Simulation summary

MnCo2Zn (Fm-3m, no. 225) | r2SCAN meta-GGA | net moment 0.00 μB/atom
Li3PO4 (P-43m, no. 215) | a learned potential, on a structure that the potential relaxed and DFT didn't | volume by a learned potential, on a structure that it relaxed and DFT didn't 9.39 Å³ per atom | formation energy by a learned potential, on a structure that it relaxed and DFT didn't -2.671 eV per atom | energy above rivals by a learned potential, on a structure that it relaxed and DFT didn't 51 meV per atom; vs observed: Li3PO4 (Pnma): volume 9.85 Å³/atom (diffraction); Li3PO4 (phase not stated): formation enthalpy -2095.8 kJ/mol (298.15 K)
Ni6Si2As (P-62m, no. 189) | r2SCAN meta-GGA | net moment 0.00 μB/atom
NaLiSc2O4 (Pmma) | HSE06 hybrid DFT | calculated least direct gap 5.52 eV
Hg2As3Br (C2/c, no. 15) | r2SCAN+D3 | density 7.67 g/cm³ | energy above competing phases -34 meV/atom
CaPdH2 (Cmcm, no. 63) | r2SCAN meta-GGA | energy of formation -0.52 eV/atom
HgSnF7 (P1, no. 1) | optB86b-vdW | energy of formation -1.84 eV/atom
CsZnF3 (Pm-3m, no. 221) | r2SCAN meta-GGA | net moment 0.00 μB/atom
RbAlSe2 (C2/c, no. 15) | HSEsol | calculated least direct gap 3.50 eV | density 3.85 g/cm³ | energy above competing phases -113 meV/atom
MnV3O5 (P21/m, no. 11) | r2SCAN+U | energy of formation -2.31 eV/atom
NaAlVO4 (Cmc21) | r2SCAN meta-GGA | volume 9.4 Å³/atom
Cs2LiInF6 (Fm-3m) | HSE06 hybrid DFT | calculated least direct gap 7.73 eV